Task: estimate the HISS result for Zn3Be10S13 (space group P63).
Answer: HISS-predicted energy gap 5.27 eV and calculated smallest vertical gap relative to the band gap E_g, both from HISS 0.24 eV

Q: What does HISS give for hexagonal CaZnOS (space group P6_3mc, No. 186)?
A: The HISS-predicted energy gap is 4.65 eV and the calculated smallest vertical gap relative to the band gap E_g, both from HISS is 0.00 eV.
As measured, it has a band gap of 3.7 eV (experimental value quoted from Sambrook et al. 2007).

Q: What does HISS give for Li2CdAs4O12 (space group R-3)?
A: The HISS-predicted energy gap is 6.15 eV and the calculated smallest vertical gap relative to the band gap E_g, both from HISS is 0.11 eV.

Task: estimate the HISS result for Li2BeSiSe4 (space group Pc).
Answer: HISS-predicted energy gap 4.06 eV and calculated smallest vertical gap relative to the band gap E_g, both from HISS 0.22 eV

Task: estimate the HISS result for monoclinic ZnIn2SiP4 (space group Pc, No. 7).
Answer: HISS-predicted energy gap 2.34 eV and calculated smallest vertical gap relative to the band gap E_g, both from HISS 0.00 eV

Q: What does HISS give for ilmenite-type LiAsO3?
A: The HISS-predicted energy gap is 7.00 eV and the calculated smallest vertical gap relative to the band gap E_g, both from HISS is 0.20 eV.

Q: What does HISS give for tetragonal Ba2LuZrHO5 (space group I4mm, No. 107)?
A: The HISS-predicted energy gap is 5.55 eV and the calculated smallest vertical gap relative to the band gap E_g, both from HISS is 0.50 eV.

Task: estimate the HISS result for monoclinic La3BiO2S4 (space group P2_1/m, No. 11).
Answer: HISS-predicted energy gap 2.71 eV and calculated smallest vertical gap relative to the band gap E_g, both from HISS 0.20 eV

Q: What does HISS give for monoclinic MgB16N16 (space group P2/m, No. 10)?
A: The HISS-predicted energy gap is 0.00 eV.

Q: What does HISS give for cubic Sr4SiP4 (space group P-43n, No. 218)?
A: The HISS-predicted energy gap is 2.29 eV and the calculated smallest vertical gap relative to the band gap E_g, both from HISS is 0.00 eV.